GGA-PBE gives rock-salt RbF (space group Fm-3m) a Poisson's ratio (Hill average) of 0.275, a longitudinal speed of sound in a polycrystal of 3.417 km/s, a transverse speed of sound in a polycrystal of 1.904 km/s and an elastic Debye temperature of 219.9 K. In the lab, RbF (Fm-3m) shows a Poisson's ratio of 0.303 (rock salt, single crystal, 300 K, Hill average from single-crystal constants, ultrasonic pulse), a longitudinal speed of sound of 3.416 km/s (rock salt, 295 K, Hill average of single-crystal constants, ultrasonic pulse), a transverse speed of sound of 1.82 km/s (rock salt, polycrystal) and a Debye temperature of 221 K (rocksalt, calorimetric, low-temperature limit).

GGA-PBEsol gives zincblende gallium monophosphide a Poisson's ratio (Hill average) of 0.241, a longitudinal speed of sound in a polycrystal of 6.115 km/s, a transverse speed of sound in a polycrystal of 3.573 km/s and an elastic Debye temperature of 434.1 K. As measured, GaP (F-43m) has a Poisson's ratio of 0.307 (zincblende), a longitudinal speed of sound of 6.33 km/s, a transverse speed of sound of 3.75 km/s and a Debye temperature of 446 K (sphalerite).

PBE+D3(BJ) predicts that fluorite-type strontium dichloride has a Poisson's ratio (Hill average) of 0.327, a longitudinal speed of sound in a polycrystal of 4.236 km/s, a transverse speed of sound in a polycrystal of 2.149 km/s and an elastic Debye temperature of 236.2 K. As measured, it has a Poisson's ratio of 0.327 (fluorite, single crystal, 298 K, isotropic Hill average from single-crystal elastic constants, Brillouin scattering), a longitudinal speed of sound of 4.284 km/s (fluorite, 298 K, isotropic Hill average from single-crystal constants, Brillouin scattering elastic constants), a transverse speed of sound of 2.173 km/s (fluorite, 298 K, isotropic Hill average from single-crystal constants, Brillouin scattering elastic constants) and a Debye temperature of 235.7 K (fluorite, 300 K, from elastic constants, from Hill average velocities, pulse ultrasonic elastic constants).

GGA-PBEsol gives rocksalt barium monotelluride (biaxially strained by -1% in the (001) plane) a Poisson's ratio (Hill average) of 0.273, a longitudinal speed of sound in a polycrystal of 3.341 km/s, a transverse speed of sound in a polycrystal of 1.867 km/s and an elastic Debye temperature of 179.2 K.

GGA-PBEsol predicts that Ti3CdC (space group Pm-3m) has a Poisson's ratio (Hill average) of 0.220, a longitudinal speed of sound in a polycrystal of 7.074 km/s, a transverse speed of sound in a polycrystal of 4.239 km/s and an elastic Debye temperature of 569.5 K.

GGA-PBEsol predicts that antifluorite Rb2Te (space group Fm-3m) has a Poisson's ratio (Hill average) of 0.306, a longitudinal speed of sound in a polycrystal of 2.479 km/s, a transverse speed of sound in a polycrystal of 1.310 km/s and an elastic Debye temperature of 118.4 K.

GGA-PBEsol predicts that rhombohedral aluminium trifluoride (remark: doubtful) has a Poisson's ratio (Hill average) of -0.009.

GGA-PBEsol predicts that cubic BAs (space group F-43m) has a Poisson's ratio (Hill average) of 0.151, a Vickers hardness (empirical estimate) of 19.34 GPa, a longitudinal speed of sound in a polycrystal of 7.731 km/s, a transverse speed of sound in a polycrystal of 4.955 km/s and an elastic Debye temperature of 678.1 K. When it is measured, the Poisson's ratio is 0.22 (cubic), the Knoop hardness is 1900 kgf/mm², or 18.63 GPa (sphalerite) and the Debye temperature is 800 K (zincblende).

GGA-PBEsol gives NaCl-type lithium hydride (P = 5 GPa) a Poisson's ratio (Hill average) of 0.113, a longitudinal speed of sound in a polycrystal of 11.73 km/s, a transverse speed of sound in a polycrystal of 7.750 km/s and an elastic Debye temperature of 1319 K. Experiment gives LiH (Fm-3m) at ambient pressure a Poisson's ratio of 0.089 (powder, ultrasonic pulse-echo), a longitudinal speed of sound of 10.05 km/s (polycrystal, 298 K, 7Li isotope, ultrasound), a transverse speed of sound of 7.18 km/s (polycrystal, 298 K, 6Li isotope, ultrasound) and a Debye temperature of 953 K (0 to 300 K, calorimetric, 7LiH, average over temperature range).

r2SCAN meta-GGA predicts that W2IrPt (space group Pmm2) has a Poisson's ratio (Hill average) of 0.263, a longitudinal speed of sound in a polycrystal of 5.349 km/s, a transverse speed of sound in a polycrystal of 3.032 km/s and an elastic Debye temperature of 406.7 K.

r2SCAN meta-GGA predicts that Mo3Ag (space group Pm-3n) has a Poisson's ratio (Hill average) of 0.389, a longitudinal speed of sound in a polycrystal of 5.491 km/s, a transverse speed of sound in a polycrystal of 2.343 km/s and an elastic Debye temperature of 314.2 K.

GGA-PBE gives rock-salt RbBr (space group Fm-3m) a Poisson's ratio (Hill average) of 0.275, a longitudinal speed of sound in a polycrystal of 2.535 km/s, a transverse speed of sound in a polycrystal of 1.413 km/s and an elastic Debye temperature of 133.5 K. In the lab, it shows a Poisson's ratio of 0.301 (rock salt, single crystal, 300 K, Hill average of measured single-crystal constants, ultrasonic pulse), a longitudinal speed of sound of 2.587 km/s (NaCl structure, polycrystal, derived from elastic constants and density, VRH average), a transverse speed of sound of 1.382 km/s (NaCl structure, polycrystal, derived from elastic constants and density, VRH average) and a Debye temperature of 131 K (calorimetric, low-temperature limit).